1. ordered Cd0.5Hg0.25Zn0.25Se (space group Amm2, #38): PBEsol0 calculated smallest direct gap 1.633 eV
2. Hg2MgSTe2 (space group P3m1, #156): DFT-HSE06 calculated smallest direct gap 0.595 eV, hole mass (harmonic mean over directions) 0.148 m_e
3. ordered Mg0.25Zn0.5Cd0.25Te (space group Pm, #6): DFT-HSE06 calculated smallest direct gap 2.149 eV
4. Au2AsPSe8 (space group C2, #5): AM05 calculated smallest direct gap 0.578 eV
5. stannite SnCdAg2Se4, under biaxial strain of +4.5% in the (110) plane: B1WC (remark: doubtful: the run may have ended in a false, metastable or unconverged electronic or spin state) calculated smallest direct gap 0.167 eV
6. GaAl3P2Sb2 (space group Cm): DFT-r2SCAN calculated smallest direct gap 1.028 eV
7. RhHfAs (space group F-43m, #216), same cell size and shape as TiRhAs: DD-r2SCANH calculated smallest direct gap 1.844 eV
8. N2O (space group Pnma): DD-RSH-CAM calculated smallest direct gap 11.50 eV
9. ordered AlAs0.2Sb0.8 (space group I-4, #82): DFT-HSE06 calculated smallest direct gap 2.213 eV
10. Al7P2As5 (space group R3m): vdW-DF-cx calculated smallest direct gap 2.246 eV
11. SnBeSb2 (space group I-42d, #122): DFT-HSE06 calculated smallest direct gap 0.831 eV
12. ZnRbCsSe (space group F-43m, #216), same cell size and shape as CsRbZnTe: WC calculated smallest direct gap 1.802 eV
13. Li2SiF6 (space group P-31m, #162): optB86b-vdW calculated smallest direct gap 8.534 eV
14. ordered Rb0.5Cs0.5Au2P (space group I-4m2, #119): ωB97X calculated smallest direct gap 5.189 eV
15. BiBa2KO5 (space group Immm, #71): DFT-HSE06 calculated smallest direct gap 2.975 eV
16. monoclinic ZrO2 (space group P2_1/c, #14), P = 10 GPa: DFT-HSE06 calculated smallest direct gap 5.826 eV; vs expt.: ZrO2 (monoclinic, P21/c) at ambient pressure: smallest direct gap = 5.3 eV (electron energy loss spectroscopy)